Crystal & Symmetry & System & Method & Remark & Result & expt. \\
\hline
tetragonal Fe$_{5}$Al$_{4}$Si & P4/mmm, No. 123 & (110) biaxial strain, ε = -3% & DFT-HSE06 & doubtful: the cell isn't fully relaxed & density of states within about 0.2 eV of the Fermi level 0.167 states/eV per atom; spin polarisation near the Fermi level -8.07 %; largest spin moment on one atom 2.635 μB; energy relative to the unstrained cell 65.08 meV/atom; mean in-plane stress, positive in tension -9.749 GPa & - \\
BeZn3Te2S2 & C2 & - & DFT-HSE06 & doubtful: it includes the strain energy of another functional's geometry & energy of mixing from BeZn3Te4 and BeZn3S4 in the I-42m structure 43.02 meV/atom & - \\
triclinic Ag$_{4}$Hg$_{2}$Si$_{2}$Te$_{5}$Se$_{3}$ & P1, No. 1 & - & DFT-HSE06 & doubtful: it includes the strain energy of another functional's geometry & energy of mixing from Ag2HgSiTe4 and Ag2HgSiSe4 in the Pmn21 structure 7.909 meV/atom & - \\
rhombohedral PdPtBr$_{6}$ & R$\bar{3}$, No. 148 & - & HSEsol & - & volume 24.4 Å³ per atom & - \\
Na2CdSiSe4 & I-42m & - & N12 & - & volume 23.5 Å³ per atom & - \\
tetragonal copper indium telluride & I$\bar{4}$2d, No. 122 & - & DFT (LDA) & doubtful: it includes the strain energy of another functional's geometry & energy of formation -0.21 eV per atom & formation enthalpy = -107.1 kJ/mol \\
orthorhombic Na$_{4}$CuNCl$_{2}$ & Immm, No. 71 & - & DFT-r2SCAN & - & volume 21.6 Å³ per atom & - \\
CaTiZnGa & F-43m & on the lattice of CaScZnGa & DFT-PBEsol & - & calculated band gap 0.00 eV & - \\
WZr3Si3Ge & Pm & - & PET-OMat-S (machine-learned potential) & - & volume 17.1 Å³ per atom & - \\
SnGeSTe & Pm & +1% biaxial strain in the (100) plane & DFT-PBEsol & - & energy relative to the unstrained cell 1.162 meV/atom; mean in-plane stress, positive in tension 0.681 GPa & - \\
TaAl2 & Cmmm & - & LAK & - & volume 16.2 Å³ per atom & - \\
NiAs-type niobium monosulfide & - & - & BLYP & - & density of states within about 0.2 eV of the Fermi level 0.753 states/eV per atom; mean Fermi velocity 4.865 10⁵ m/s & - \\
Ni3Ga & Pm-3m & - & DFT-HSE06 & - & net moment 0.30 μB per atom & Ni3Ga (Pm-3m): saturation moment per atom = 0.122 μB (doped with 1 at.% Fe; printed per Fe atom, magnetization) \\
orthorhombic Pt$_{3}$Zn$_{5}$ & Cmmm, No. 65 & - & DFT-r2SCAN & - & volume 14.1 Å³ per atom & - \\
Ba2LaRuO6 & #2 & +1% biaxial strain in the (100) plane, other dimensions held & DFT-r2SCAN & not the ground state & net moment 0.30 μB per atom & - \\
SrMgNiGa & R3m & - & rVV10 & - & energy of formation -0.24 eV per atom & - \\
Mg4TeS3 & P-43m & - & PET-MAD-S 1.6 (machine-learned potential) & - & energy of formation -1.48 eV per atom & - \\
LaPdSi & I41md & +0.75% uniaxial strain along [110] & DFT-HSE06 & - & volume 22.4 Å³ per atom & - \\
orthorhombic strontium pyrotantalate & Cmcm, No. 63 & under 20 GPa pressure & DFT-PBEsol & without LO-TO splitting & top optical phonon 977 cm⁻¹ & - \\
monoclinic Cs$_{4}$Rb$_{2}$OTe$_{2}$ & C2/m, No. 12 & - & DFT-r2SCAN & - & energy of formation -1.22 eV per atom & - \\
orthorhombic ordered Hg$_{0.25}$Mg$_{0.75}$Se & Amm2, No. 38 & - & DFT-r2SCAN & - & energy of formation -1.16 eV per atom & - \\
Ruddlesden-Popper Sr3Fe2O6 & I4/mmm & +3% shear strain between [001] and [110] & PET-OMat-S (machine-learned potential) & not the ground state & lowest optical phonon at the zone centre (negative if imaginary) 75.84 cm⁻¹ & - \\
orthorhombic Cs$_{2}$AuBr & Cmcm, No. 63 & with the lattice vectors of Cs$_{2}$AuCl & DD-r2SCANH & - & calculated smallest direct gap 1.737 eV & - \\
monoclinic Hf$_{2}$ZrTiS$_{4}$Se$_{4}$ & C2/m, No. 12 & - & r2SCAN+D3(BJ) & without LO-TO splitting & top optical phonon 319 cm⁻¹ & - \\
orthorhombic cesium nitrite & Amm2, No. 38 & - & RPA@r2SCAN & - & energy of formation -0.98 eV per atom & CsNO2 (Pm-3m): formation enthalpy = -0.921 eV/atom (298 K) \\
orthorhombic Al$_{3}$GaP$_{2}$As$_{2}$ & Amm2, No. 38 & uniaxial strain ∥ [100]: -0.8% & r2SCAN+D3(BJ) & - & volume 21.3 Å³ per atom & - \\
BaPd2Ag4 & I4/mmm & - & DFT-HSE06 & - & bulk modulus 73 GPa & - \\
orthorhombic TaMo & Imma, No. 74 & - & DFT-r2SCAN & - & energy of formation -0.19 eV per atom & - \\
tetragonal Ti$_{4}$AuCu & P4/mmm, No. 123 & - & OFR2 & - & calculated band gap 0.00 eV & - \\
epsilon-triiron nitride & - & - & DFT-r2SCAN & - & volume 10.2 Å³ per atom & volume = 10.58 Å³/atom (diffraction) \\
MnP-type nickel monosilicide & - & uniaxial strain ∥ [001]: -3% & DFT-r2SCAN & - & electron-phonon coupling constant λ 0.206; electrons' mean free path at 300 K 16.37 nm & - \\
trigonal scandium oxysulfide & P$\bar{3}$m1, No. 164 & - & MACE-MPA-0 (machine-learned potential) & - & volume 13.8 Å³ per atom & Sc2O2S (P63/mmc): volume = 13.43 Å³/atom (diffraction) \\